Simulation summary

[GFN1-xTB (tight binding)] anatase TiO2 (I41/amd), -1.5% uniaxial strain along [001]: volume = 10 Å³ per atom [experimental value: unstrained TiO2 (I41/amd): volume 11.17 Å³/atom (diffraction)]